DFT results

PBE+rVV10L gives a (101) slab of LaRu2P2 (lanthanum ruthenium phosphide) in I4/mmm (3.8 Å thick) a calculated energy band gap of 0.00 eV. Measurements on bulk LaRu2P2 (I4/mmm) find a band gap of 0 eV (a metal, no gap).
r²SCAN gives Zr5CN4 in C2/m a DOS within ~0.2 eV of EF of 0.292 states/eV per atom.
PBE predicts that a (100) slab of W-Mo compound WMo6 in C2/m (9.0 Å thick) has a WF of 3.97 eV.
PBE0@PBE predicts that a neutral Ge antisite on the Si site (Ge_Si) (site 1 of 2) in GeSi3O8 in C2 (24-atom host supercell) has a calculated largest spacing between adjacent energy levels near the Fermi level of 7.353 eV and a calculated gap between the highest occupied and lowest unoccupied levels of 7.353 eV.
LDA predicts that a (010) slab of InAlN2 (indium aluminum nitride) in Pmc21 (11.6 Å thick) has a calculated smallest valence-to-conduction band gap at the same k-point of 1.040 eV. Experiment gives Al0.5In0.5N (alloy, wurtzite, P63mc) an optical gap of 2.56 eV (film, sputtered on sapphire, degenerate n-type 10^20-10^21 cm-3, Burstein-Moss shifted).
PET-OMat-S (machine-learned potential) gives the (100) surface of α-cristobalite-like CO2 in P41212 (8.2 Å film) a surface energy γ of -0.68 J/m².
HSE06@PBE predicts that MgInPO5 in P21/c has a calculated energy band gap of 4.65 eV.
optB88-vdW predicts that rutile germanium oxide has a calculated largest spacing between adjacent energy levels near the Fermi level of 0.846 eV and a calculated gap between the highest occupied and lowest unoccupied levels of 0.846 eV. Measurements on GeO2 (P42/mnm) find an optical gap of 5.35 eV (rutile, direct-allowed transition).
r²SCAN gives CrTaN2 (chromium tantalum nitride) in Cm (remark: not the ground state; doubtful: it includes the strain energy of another functional's geometry) a formation energy from the elements of -0.65 eV per atom.
PBE gives a (110) slab of HfTiN2 (hafnium titanium nitride) in P4/mmm (6.6 Å thick) a surface energy γ of 1.32 J/m².
rSCAN gives a (100) slab of Hf-Ag-In compound Hf4AgIn in C2/m (17.5 Å thick) a WF of 3.95 eV.
r²SCAN gives a neutral B antisite on the P site (B_P) in boron monophosphide in Imm2 (biaxial ε∥ = -1.2% on (110), 32 atoms/cell) a calculated largest spacing between adjacent energy levels near the Fermi level of 1.062 eV and a calculated gap between the highest occupied and lowest unoccupied levels of 0.000 eV. Experimentally, undoped BP (zinc blende, F-43m) has a band gap of 2.0 eV.